DFT results

compound	space group	system	experimental value	theory	remark	result
BaZrN2	R-3m	-	BaZrN2 (P4/nmm): smallest direct gap = 1.99 eV (298 K, diffuse reflectance)	HSE06	doubtful	theoretical lowest direct band-gap energy E_dir 0.836 eV
BaSnO3	C2/m, no. 12	in the PbSnO3 lattice	unstrained BaSnO3 (cubic perovskite, Pm-3m): smallest direct gap = 3.5 eV (approximate)	r2SCAN	-	theoretical lowest direct band-gap energy E_dir 3.193 eV
ordered MgSe0.5Te0.5	I-42d, no. 122	(100) plane strained biaxially by -1.5%	-	HSE06	-	theoretical lowest direct band-gap energy E_dir 3.235 eV
monoclinic Cu2SiS3	-	[001] axis strained uniaxially by +3.6%	unstrained Cu2SiS3 (Cc): band gap = 2.56 eV (powder)	HSE06	-	theoretical lowest direct band-gap energy E_dir 2.206 eV; strain energy per atom 7.270 meV/atom; uniaxial normal stress (compression negative) 3.656 GPa
Cs2AgAs	Cmcm, no. 63	+4.5% (001) biaxial strain, out-of-plane dimension fixed	-	MGGAC	-	theoretical lowest direct band-gap energy E_dir 1.596 eV
Ag2CdSiTe4	I-42m	on the lattice of Ag2CdGeTe4	-	HSE06	-	theoretical lowest direct band-gap energy E_dir 1.048 eV
ordered PbS0.25Se0.75	R-3m, no. 166	-	-	HSE06	-	theoretical lowest direct band-gap energy E_dir 0.791 eV
ordered ZnSe0.5Te0.5	R3m, no. 160	-	ZnSe0.5Te0.5 (alloy, F-43m): band gap = 2.12 eV	r2SCAN	-	theoretical lowest direct band-gap energy E_dir 1.041 eV
AgCuIn2S4	I-4, no. 82	pressure: 4 GPa	-	PBEsol	-	theoretical lowest direct band-gap energy E_dir 0.175 eV
GaI	C2/m	-	-	M08-SO	doubtful	theoretical lowest direct band-gap energy E_dir 2.627 eV
ordered Mg0.5Zn0.5SnAs2	I-4, no. 82	-	-	MVS	-	theoretical lowest direct band-gap energy E_dir 1.609 eV
Y2In2GaN5	R-3m, no. 166	(10-10) plane strained biaxially by -2.25%	-	LDA	-	theoretical lowest direct band-gap energy E_dir 1.565 eV
ZnS	R3m, no. 160	(0001) plane strained biaxially by +4.5%	unstrained ZnS (cubic, F-43m): band gap = 3.68 eV (298 K)	rVV10	-	theoretical lowest direct band-gap energy E_dir 1.442 eV
Ga3Al2BP6	P3m1, no. 156	in the Ga3Al2BAs6 lattice	-	evGW0@r²SCAN	-	theoretical lowest direct band-gap energy E_dir 1.383 eV
CsAuZrF6	C2, no. 5	in the CsInZrF6 lattice	-	SCAN0	-	theoretical lowest direct band-gap energy E_dir 4.568 eV
NiAs-type MgTe	-	(11-20) plane strained biaxially by -3%	unstrained MgTe (F-43m): band gap = 3.6 eV	GLLB-SC	-	theoretical lowest direct band-gap energy E_dir 3.285 eV
LuScIn2N4	Cmmm	-	-	r2SCAN	-	theoretical lowest direct band-gap energy E_dir 0.707 eV
Al3NPAs	Imm2	at 5 GPa	-	r²SCAN0	-	theoretical lowest direct band-gap energy E_dir 2.248 eV
K2LiAlH6	Fm-3m, no. 225	pressure: 1.5 GPa	-	LMBJ	-	theoretical lowest direct band-gap energy E_dir 5.387 eV
ordered SrZr0.5Ti0.5N2	P4mm, no. 99	in the Ba2ZrTiN4 lattice	-	vdW-DF-cx	-	theoretical lowest direct band-gap energy E_dir 0.905 eV
In4GaNAs4	I-4, no. 82	-	-	HSE06	-	theoretical lowest direct band-gap energy E_dir 0.338 eV; harmonic average of the effective mass of holes over crystal directions 0.065 m_e
ordered Si0.5Ge0.5	P63mc, no. 186	-	-	MVS	-	theoretical lowest direct band-gap energy E_dir 1.527 eV
SrHSCl	P63mc	-	-	HSE06	-	theoretical lowest direct band-gap energy E_dir 5.176 eV
ZnIn2O4	R3m, no. 160	-	-	LDA+U	-	theoretical lowest direct band-gap energy E_dir 0.825 eV